Calculated properties

optB88-vdW gives Ba₂Au₄ZnGaIn₂ (C222) (+2% isotropic strain within the (001) plane) (remark: doubtful) a DOS within ~0.2 eV of E_F of 0.546 states/eV per atom.
HSE06 predicts that Al₂ZnGeO₆ (R3) (remark: without LO-TO splitting) has a highest optical phonon frequency at Γ of 739 1/cm.
r2SCAN gives HfNbAg (P4/nmm) a unit-cell parameter a of 3.408 Å, a c lattice constant of 9.732 Å, a theoretical density of 11.15 g/cm^3 and an average nearest-neighbor distance ⟨d_NN⟩ of 2.864 Å.
r2SCAN gives GaAl₃N₂P₂ (P3m1) (remark: without LO-TO splitting) a highest optical phonon frequency at Γ of 713 1/cm.
HSEsol predicts that Zr₃Ir₂PdAl₃ (P-62m) has a calculated E_gap of 0.00 eV.
r2SCAN+D4 gives NaAg₄Cl₅ (I4/mmm) (under uniaxial strain of -0.75% in the [001] direction) a volume of 21.1 Å3/atom.
N12 predicts that Pb3Sn3S4Se2 (P3m1) (-1% uniaxial strain along [0001]) has a lowest optical-branch frequency at the BZ center (negative for an imaginary mode) of -29.55 1/cm.
PET-OMat-S (machine-learned potential) gives ZrScInAl (I4/mmm) a lowest optical-branch frequency at the BZ center (negative for an imaginary mode) of 103.1 1/cm.
PBEsol gives FeMn₂CoAl₂ (I4/mmm) a ΔE_mix vs. P4/mmm FeCo₃Al₂ and P4/mmm FeMn₃Al₂ of 23.38 meV per atom, a ν_H of 0.253, a longitudinal sound velocity v_l (polycrystalline) of 6.990 km s⁻¹, a transverse acoustic velocity v_T in polycrystalline form of 4.019 km s⁻¹ and a Debye temperature Θ_D from the average sound velocity of 587.0 K.
r2SCAN0 gives Mg₆GeO₈ (Fm-3m) ((001) plane strained biaxially by -4.5%, remaining dimensions unchanged) a calculated E_gap of 7.99 eV.
PBEsol gives Sc₄TeSe₅ (C2) (remark: doubtful) an electron effective mass m* of 1.16 mₑ.
r2SCAN predicts that NbWRhAl (P4mm) has a volume of 15.5 Å3/atom.
HSE06 gives MgCu2GeSe4 (I-42m) (+3% uniaxial strain along [001]) a volume of 23.0 Å3/atom.
r2SCAN+rVV10 predicts that GeSn₂S₆ (R-3) has a calculated E_gap of 1.52 eV.
r2SCAN gives HfGe₂TiO₈ (Imm2) a volume of 10.4 Å3/atom.
PET-MAD-S 1.6 (machine-learned potential) predicts that CuSnPTe (R3m) (remark: without LO-TO splitting) has a highest optical phonon frequency at Γ of 336 1/cm.
PBEsol gives HfTaNbC₂ (C2) a calculated E_gap of 0.00 eV.
vdW-DF2 gives RuAl₂ (I4/mmm) (under uniaxial strain of -2.25% in the [110] direction) a lowest optical-branch frequency at the BZ center (negative for an imaginary mode) of 223.4 1/cm.
r2SCAN gives CsIn₂ClBr₂ (I4/mmm) a volume of 38.8 Å3/atom.
SevenNet-0 (machine-learned potential) gives Ca₂TiO₄ (Pbam) (remark: without LO-TO splitting) a highest optical phonon frequency at Γ of 656 1/cm.
r2SCAN gives Lu₃HfPd₄ (Cm) (under uniaxial strain of +1.6% in the [001] direction) a volume of 20.2 Å3/atom.
LDA gives BaAuZn2 (R-3m) a volume of 23.4 Å3/atom.
Experiment gives unstrained Ni0.5Pt0.5 (alloy, Fm-3m) an ordered moment of 0.28 μB (for Ni, magnetic diffuse neutron scattering). PBEsol gives NiPt (Pm-3m) (lattice fixed to that of NiAl) a DOS within ~0.2 eV of E_F of 1.538 states/eV per atom, a mean Fermi velocity ⟨v_F⟩ of 3.111 10⁵ m/s and a max. atomic spin moment m_s of 0.000 μ_B.
SevenNet-0 (machine-learned potential) predicts that V₂MoFe (Fm-3m) (lattice fixed to that of V₂CrFe) has a lowest optical-branch frequency at the BZ center (negative for an imaginary mode) of 157.8 1/cm.